r²SCAN predicts that CsAgI2 (space group P4/nmm) (on the lattice of CsAgBr2) (remark: without LO-TO splitting) has a top zone-centre optical mode of 165 1/cm.
GGA-PBEsol gives rhombohedral zinc silicon nitride (space group R-3m) (at 6 GPa) (remark: without LO-TO splitting) a top zone-centre optical mode of 743 1/cm.
HISS gives tetragonal VPd2Ag intermetallic (space group P4/mmm) (remark: without LO-TO splitting) a top zone-centre optical mode of 283 1/cm.
rVV10 predicts that rhombohedral CaMgAsCl (space group R-3m) (at 1.5 GPa) (remark: without LO-TO splitting) has a top zone-centre optical mode of 288 1/cm.
r²SCAN gives AuAl (space group Pm-3m) (remark: without LO-TO splitting) a top zone-centre optical mode of 158 1/cm.
rVV10 predicts that rhombohedral TiAs2S6 (space group R3) (under biaxial strain of +1.5% in the (0001) plane, other dimensions fixed) (remark: without LO-TO splitting) has a top zone-centre optical mode of 361 1/cm.
HSE predicts that β-Ti3Au (remark: without LO-TO splitting) has a top zone-centre optical mode of 322 1/cm.
GGA-PBEsol gives tetragonal B2AsN (space group P-4m2) (+1.5% equibiaxial strain in (001)) (remark: without LO-TO splitting) a top zone-centre optical mode of 824 1/cm.
rVV10 predicts that trigonal Mg2Al2S3Te2 (space group P-3m1) (under biaxial strain of -2.4% in the (0001) plane, other dimensions fixed) (remark: without LO-TO splitting) has a top zone-centre optical mode of 552 1/cm.
PET-OMAD-S (machine-learned potential) gives trigonal Ga2BSb3 (space group P3m1) (remark: without LO-TO splitting) a top zone-centre optical mode of 540 1/cm.
GGA-PBEsol gives tetragonal calcium cadmium magnesium silicide CaCdMgSi2 (space group I-4m2) (remark: without LO-TO splitting) a top zone-centre optical mode of 423 1/cm.
r²SCAN predicts that Ta2C (space group P-31m) (remark: without LO-TO splitting) has a top zone-centre optical mode of 682 1/cm.
PET-OMat-S (machine-learned potential) predicts that orthorhombic CrAg5 intermetallic (space group Cmmm) (remark: without LO-TO splitting) has a top zone-centre optical mode of 177 1/cm.
HSE predicts that BaAu2SnTe2Se2 (space group C2) (remark: without LO-TO splitting) has a top zone-centre optical mode of 224 1/cm.
PET-OMAD-S (machine-learned potential) gives rhombohedral Cd8S6SeTe (space group R3m) (uniaxially strained by -2% along [0001]) (remark: without LO-TO splitting) a top zone-centre optical mode of 296 1/cm.
r²SCAN gives tetragonal indium gallium aluminum phosphide In2GaAl3P6 (space group P-4m2) (remark: without LO-TO splitting) a top zone-centre optical mode of 457 1/cm.
DFT-LDA predicts that trigonal CaTlO6Br (space group P312) (remark: without LO-TO splitting) has a top zone-centre optical mode of 622 1/cm.
GGA-PBEsol predicts that ZnV2O4 (space group Fd-3m) (remark: not the ground state; without LO-TO splitting) has a top zone-centre optical mode of 671 1/cm.
PET-OMAD-S (machine-learned potential) predicts that Hf2Ge (space group I4/mcm) (+1.5% shear strain between [001] and [110]) (remark: without LO-TO splitting) has a top zone-centre optical mode of 227 1/cm.
HISS predicts that trigonal lutetium gallium aluminum phosphide LuGa4AlP6 (space group P3m1) (remark: without LO-TO splitting) has a top zone-centre optical mode of 471 1/cm.
CHGNet 0.3.0+D3(BJ) (machine-learned potential) predicts that cubic boron nitride (space group F-43m) (+3% [110]/[001] shear strain) (remark: without LO-TO splitting) has a top zone-centre optical mode of 829 1/cm. Measurements on unstrained BN (zinc blende, F-43m) find a highest zone-centre phonon of 1055 cm⁻¹ (UV Raman).
HISS predicts that tetragonal nickel germanide (space group P4/nmm) (-1.5% equibiaxial strain in (110)) (remark: without LO-TO splitting) has a top zone-centre optical mode of 313 1/cm.
PET-OMat-S (machine-learned potential) gives ZrTa5C6 (space group P-3m1) (remark: without LO-TO splitting) a top zone-centre optical mode of 667 1/cm.
r²SCAN gives orthorhombic Hf2ZrGa3Al6 intermetallic (space group Fmmm) (at 6 GPa) (remark: without LO-TO splitting) a top zone-centre optical mode of 368 1/cm.